Within DFT-PBEsol, AgH (space group P63mc) is found to have a theoretical density of 8.333 g/cc, an average distance from each atom to its closest neighbor of 1.916 Å, a lattice parameter along the a axis of 3.149 Å, a lattice constant c of 5.052 Å and a mean H-site bond distance (CN = 4) of 1.917 Å.

Al2 Hf1 O6 Pb1 (space group P4/mmm) was studied in RPBE, where its effective mass of electrons equals 0.51 m0.

Within DFT (LDA), zinc-blende GaN (at 4.5 GPa) is found to have a static k value of 10. As measured, GaN (zincblende, F-43m) at ambient pressure has a static permittivity of 9.3.

Ca1 Ni4 O8 (space group R-3m) ((0001) biaxial strain, ε = -1.2%) was studied in DFT-PBE, where its lattice parameter along the a axis equals 5.671 Å, its lattice constant c equals 16.87 Å, its theoretical density equals 4.272 g/cc, its average distance from each atom to its closest neighbor equals 1.939 Å, its minimum distance from Ni to its nearest neighbors equals 1.891 Å and its distance from nickel to the furthest atom in its first coordination sphere equals 1.983 Å.

Within DFT-PBEsol, hcp Y (space group P63/mmc) (+0.75% [11-20] uniaxial strain) is found to have a lowest zone-centre optic mode frequency (negative when imaginary) of 90.63 cm-1.

A sheet of In3GaSe3S (+1.5% biaxial strain in its plane) was studied in HSE06@PBE, where its ionisation energy equals 6.4 eV.

A 2D form of Ag1 B1 P2 S6 was studied in PBE0@PBE, where its calculated energy band gap equals 3.0 eV.

Ge1 Hf1 O8 Si2 (space group Imm2) ((001) biaxial strain, ε = -1%) was studied in DFT-PBEsol, where its lattice parameter along the a axis equals 6.105 Å, its unit-cell parameter b equals 6.331 Å, its lattice constant c equals 5.842 Å, its theoretical density equals 6.402 g/cc, its average distance from each atom to its closest neighbor equals 1.810 Å and its minimum distance from Si to its nearest neighbors equals 1.751 Å.

Within revPBE, Co1 Ni2 Ru1 Si8 (space group Cmmm) is found to have a density of states within about 0.4 eV of the Fermi energy of 0.282 states/eV per atom.

Within DFT-PBE, ordered Mg0.2Zn0.8O (space group Cm) ((100) biaxial strain, ε = -2%) is found to have an effective mass of electrons of 0.19 m0.

Mn1 Te1 (space group Cmc21) (under uniaxial strain of +1.5% in the [010] direction, other dimensions fixed) was studied in HSEsol, where its maximum spin magnetic moment on a single atom equals 4.402 μB. Experiment gives unstrained Mn1 Te1 (NiAs type, P63/mmc) an ordered moment of 5 μB (for Mn).

Within DFT (LDA), O2 Se1 Sn1 Ti1 (space group Pmm2) (remark: doubtful) is found to have a lattice parameter along the a axis of 3.683 Å, a lattice constant c of 4.390 Å and an average distance from each atom to its closest neighbor of 2.114 Å.

Within DFT-PBEsol, B1 Co1 (space group Pnma) (-3.6% [100] uniaxial strain) (remark: doubtful) is found to have a density of states within about 0.2 eV of the Fermi energy of 0.118 states/eV per atom.

Within DFT-PBEsol, As1 Br1 Hg2 (space group R3m) is found to have a formation energy per atom of -0.1 eV atom⁻¹.

Within PET-OMat-S (machine-learned potential), Co1 Hf2 Ru3 Si4 (space group C222) is found to have a G_VRH of 78.53 GPa and an E_Hill of 207.4 GPa.

breithauptite (NiSb) (space group P63/mmc) (starting from the P63/mmc structure) was studied in DFT-PBEsol, where its density of states within about 0.2 eV of the Fermi energy equals 0.504 states/eV per atom and its average band velocity magnitude at EF equals 6.205 10⁵ m/s.

A sheet of Bi3SbTe6 (+2% uniaxial strain along a shortest lattice vector) was studied in SCAN, where its calculated energy band gap equals 0.8 eV.

Within DFT-PBEsol, Ba2RuSnO6 (space group P4/mmm) (+1% biaxial strain in the (001) plane, other dimensions held) is found to have a density of states within about 0.2 eV of the Fermi energy of 0.374 states/eV per atom, a strain energy of 2.720 meV atom⁻¹ and a mean in-plane stress σ∥ (positive = tensile) of 3.114 GPa.

ZrHfO4 (space group P4/mmm) was studied in DFT (r2SCAN) (remark: doubtful), where its effective mass of electrons equals 0.92 m0.

Within DFT (LDA), Cd1 Hg2 S3 (space group P3m1) (keeping the CdHg2Se3 lattice) is found to have a calculated energy band gap of 0.0 eV.

rutile NbO2 (space group P42/mnm) was studied in MACE-MPA-0 (machine-learned potential), where its mean atomic volume equals 12 Å³/atom. Experiment gives NbO2 (I41/a) a volume of 11.69 Å³/atom (diffraction).

Within DFT-PBE, a 2D form of Mo1 S1 Se1 (ε_biax = +2% in plane) (remark: doubtful) is found to have an ionisation energy of 5.9 eV.

α-B (+0.75% [1-100] uniaxial strain) was studied in DFT (r2SCAN), where its lowest zone-centre optic mode frequency (negative when imaginary) equals 486.5 cm-1.

Au1 In1 O1 (space group P-42m) was studied in DFT (r2SCAN), where its density of states within about 0.4 eV of the Fermi energy equals 0.184 states/eV per atom.

bunsenite (NiO) (ε_biax = +1.5% in the (001) plane, all other strains zero) was studied in DFT (LDA) (remark: not the ground state), where its net magnetic moment μ equals 0.2 μB/atom.

In1 Se1 (space group F-43m) was studied in PBE+D3(BJ), where its theoretical density equals 4.679 g/cc, its average distance from each atom to its closest neighbor equals 2.816 Å, its lattice parameter along the a axis equals 6.504 Å and its minimum nearest-neighbour distance for In equals 2.816 Å. Measurements on In1 Se1 (phase not stated) find a density of 5.55 g/cm³.

Pt2 Rb1 S3 (space group R-3m) was studied in HSE06@PBE, where its calculated energy band gap equals 2.2 eV.

LiC (space group Immm) (+1% biaxial strain in the (010) plane) was studied in GLLB-SC (remark: doubtful: the differences between the cells may be largely numerical noise or rounding), where its effective mass of electrons equals 0.76 m0.

Within MACE-MPA-0 (machine-learned potential), B20 CoSi (space group P213) (+3.6% biaxial strain in the (001) plane) is found to have a mean atomic volume of 11 Å³/atom.

ordered Sn0.25Ge0.75O2 (space group Cmmm) was studied in r2SCAN+rVV10, where its calculated minimum direct energy gap equals 1.964 eV.

Within DFT-PBE, Hf1 N2 Ta1 (space group P-6m2) is found to have a mean atomic volume of 11 Å³/atom.

Within DFT (r2SCAN), Mn1 Ni1 O6 Y2 (space group P-6m2) is found to have a net magnetic moment μ of 0.4 μB/atom. Experimentally, Mn1 Ni1 O6 Y2 (P21/c) has a saturation moment per atom of 0.485 μB (polycrystal, magnetisation at 5 K and 5 T).